First-principles data

According to DFT (r2SCAN), SrPtCuZn (space group R3m) (+1.6% uniaxial strain along [1-100]) has a volume per atom of 22 Å3/atom.
According to SevenNet-0 (machine-learned potential), titanite-type CaGe2O5 (space group C2/c) has a volume per atom of 12 Å3/atom. Experimentally, CaGe2O5 (P1) has a volume of 11.28 Å³/atom (diffraction).
At the r2SCAN-L level, ZrNb2Si2C5 (space group R3m) shows a volume per atom of 13 Å3/atom.
According to DFT (PBEsol), SrCr2C2 (space group I4/mmm) (ε_biax = -1% in the (001) plane) has a volume per atom of 14 Å3/atom.
At the TPSS level, Nb2AuC (space group P63/mmc) shows a volume per atom of 15 Å3/atom.
According to MACE-MPA-0 (machine-learned potential), YBC (space group P-6m2) has a volume per atom of 10 Å3/atom.
According to PET-MAD-S 1.6 (machine-learned potential), Ba3Ga2O6 (space group I4/mmm) has a volume per atom of 15 Å3/atom.
At the AM05 level, B8 AlAs shows a volume per atom of 18 Å3/atom. Experiment gives AlAs (F-43m) a volume of 22.67 Å³/atom (diffraction).
According to optB88-vdW, Ta2Sn (space group I4/mmm) has a volume per atom of 19 Å3/atom.
At the DFT (PBEsol) level, InGa2P3 (space group C2221) shows a volume per atom of 22 Å3/atom.
According to MACE-MPA-0+D3(BJ) (machine-learned potential), Li2SnGeBr6 (space group R3) has a volume per atom of 27 Å3/atom.
At the vdW-DF-cx level, Ca2MgNi2 (space group Immm) shows a volume per atom of 20 Å3/atom.